Q: What does r2SCAN give for triclinic CoCuAu4Sn8 (P-1, triclinic)?
A: The average volume per atom is 22.1 A^3/atom.

Task: estimate the PBEsol result for tetragonal BaMnFeP2 (I-4m2, tetragonal).
Answer: average volume per atom 17.4 A^3/atom

Task: estimate the r2SCAN result for orthorhombic scandium tantalate (Pmn2_1, orthorhombic).
Answer: average volume per atom 19.5 A^3/atom

Task: estimate the r2SCAN result for monoclinic ordered Tl2CSe0.5S2.5 (C2, monoclinic).
Answer: average volume per atom 26.1 A^3/atom

Q: What does PET-OMat-S+D3(BJ) (machine-learned potential) give for monoclinic CuAgZnSiS4 (Pc, monoclinic)?
A: The average volume per atom is 19.0 A^3/atom.

Task: estimate the r2SCAN result for monoclinic AlBiS2 (P2/c, monoclinic).
Answer: average volume per atom 22.0 A^3/atom

In experiments on TaS2 (Fmm2), the volume is 35.06 Å³/atom (diffraction).
Q: What does r2SCAN+D3(BJ) give for rhombohedral tantalum disulfide (R-3m, rhombohedral)?
A: The average volume per atom is 19.7 A^3/atom.

Task: estimate the PET-OMat-S (machine-learned potential) result for Co4Al3Si (R3).
Answer: average volume per atom 11.7 A^3/atom

Q: What does SevenNet-0+D3(BJ) (machine-learned potential) give for monoclinic ordered ZnSe0.5Te0.25S0.25 (Pm, monoclinic)?
A: The average volume per atom is 23.2 A^3/atom.

Q: What does HSE06 give for orthorhombic SrH2F4 (Fddd, orthorhombic)?
A: The average volume per atom is 12.6 A^3/atom.

Q: What does EAM (force field) give for tetragonal TiAl8 (I4/mmm, tetragonal)?
A: The average volume per atom is 16.5 A^3/atom.

Q: What does r2SCAN give for monoclinic W2SiN (P2, monoclinic)?
A: The average volume per atom is 12.8 A^3/atom.

Q: What does r2SCAN give for orthorhombic Ni3PtS4 (Fmmm, orthorhombic)?
A: The average volume per atom is 16.4 A^3/atom.

Q: What does MACE-MPA-0 (machine-learned potential) give for NbTaW7 (Fmm2)?
A: The average volume per atom is 16.5 A^3/atom.

Q: What does MACE-MPA-0 (machine-learned potential) give for VRuIrGa (F-43m)?
A: The average volume per atom is 13.7 A^3/atom.

Task: estimate the SevenNet-l3i5 (machine-learned potential) result for Sc4PtPd2Zn (C2/m).
Answer: average volume per atom 18.3 A^3/atom